DFT results

- SrYIr4 in F-43m, #216, neutral Ir on the Y site, simulation box of 24 atoms: r2SCAN electronic DOS in a window of about ±0.4 eV centered on the Fermi energy 0.796 states/eV per atom
- Cr9LiSi17 in C2, #5: LDA (remark: doubtful) maximum spin magnetic moment on a single atom 0.002 μB
- Mo2S3Se in R3m, #160, neutral Se monovacancy (site 1 of 2), 36-atom supercell, elemental reference states: PET-MAD-S 1.6 (machine-learned potential) (remark: doubtful: it includes the strain energy of another functional's geometry) E_f 2.23 eV
- Hf5CuPb3 in P63/mcm, In substituting for Pb, 1 in 12: PBEsol electronic DOS in a window of about ±0.4 eV centered on the Fermi energy 0.732 states/eV per atom
- La4Si2Sb in I-42d, Bi substituting for Si, 1 in 8: r2SCAN substitution energy -0.79 eV
- FeCo2Pt3Ni2 in P4mm, #99, (110) slab, 5.7 Å thin film: r2SCAN mean nearest-neighbour (NN) spacing 2.506 Å, height difference between the highest and lowest nuclei in the film 4.074 Å, closest atom–atom distance 2.324 Å
- CaZn4Ge3 in P4/mmm, #123, Ga substituting for Ge (5-fold site), site fraction 1/12: r2SCAN electronic DOS in a window of about ±0.4 eV centered on the Fermi energy 0.170 states/eV per atom
- Pt2Sn3 in P6_3/mmc, #194, Al substituting for Sn (10-fold site), 16.7% Al-doped: r2SCAN cell length a 4.287 Å, lattice parameter c 13.05 Å, mean dopant-site bond length (CN = 10) 2.953 Å, volumetric strain based on volume per atom -3.852 %
- BaIrCu in C2/m, (100) surface, 10.6 Å film: HSE06 electronic DOS in a window of about ±0.2 eV centered on the Fermi energy 0.345 states/eV per atom
- Zr2S3Te in C2/m, Br substituting for S (site 2 of 3), 1 in 18: r2SCAN+D3(BJ) calculated largest energy gap near the Fermi level 0.252 eV, calculated ε(lowest unoccupied) − ε(highest occupied) 0.000 eV
- zircon-type HoVO4, (110) slab, 7.5 Å thin film: r2SCAN (remark: doubtful: the reference from which the result counts may be unsound) surface energy 0.26 J m⁻²
- VP4 in C2/c, #15, (001) slab, 8.1 Å thin film: LDA work function 5.31 eV
- Rb2ScInBr6 in R-3, #148, neutral Rb monovacancy, simulation box of 30 atoms: WC net spin magnetic moment per cell 0.960 μB, maximum spin magnetic moment on a single atom 0.196 μB
- K2SrCd2O4 in C2/m, #12, (010) slab, 7.4 Å thin film: HSE06 calculated energy gap 2.82 eV
- V4SnC2Se in P-6m2: HISS calculated energy gap 0.00 eV
- Hf2TiSe2Te4 in C2/m, sheet, 1 layer: r2SCAN electronic DOS in a window of about ±0.2 eV centered on the Fermi energy 0.201 states/eV per atom
- Ti2Ru3Ga in P-3m1, #164, Ge substituting for Ga, site fraction 1/6: TM (remark: doubtful: it includes the strain energy of another functional's geometry) substitution energy -0.45 eV
- majindeite (Mg2Mo3O8), vanadium substituting for Mo, site fraction 1/6: DSH (remark: doubtful: the cells may differ in a second way, such as a distortion that only some of them made, so their differences needn't come from the stated change) calculated largest energy gap near the Fermi level 1.427 eV, calculated ε(lowest unoccupied) − ε(highest occupied) 1.427 eV
- MnP-type PtGe: r2SCAN cell length a 5.777 Å, cell length b 3.717 Å, lattice parameter c 6.114 Å, crystallographic density Dx 13.54 g/cm^3, mean nearest-neighbour (NN) spacing 2.482 Å, closest atom–atom distance 2.482 Å [measured: a = 5.732, b = 3.701, c = 6.088 Å (diffraction, on the paper's own axes)]
- TaNbW2 in P4/mmm, #123: HSEsol+SOC electronic DOS in a window of about ±0.2 eV centered on the Fermi energy 0.646 states/eV per atom, average Fermi velocity 6.780 10⁵ m/s
- Au6Ag2Ge in Cmmm, #65: WC electronic DOS in a window of about ±0.2 eV centered on the Fermi energy 0.331 states/eV per atom
- Zr3AlS in Cmcm, #63, neutral Al on the Zr site (15-fold site), 30-atom supercell, elemental reference states: PET-MAD-S 1.6 (machine-learned potential) E_f 1.93 eV
- Rb2LaBiS4 in P2/m, neutral Bi-on-La antisite, 32-atom cell, from the pure elements: LDA (remark: doubtful: it includes the strain energy of another functional's geometry) E_f 4.51 eV
- KTbS2 in R-3m, #166: PBE0 calculated ε(lowest unoccupied) − ε(highest occupied) 3.719 eV, maximum spin magnetic moment on a single atom 5.987 μB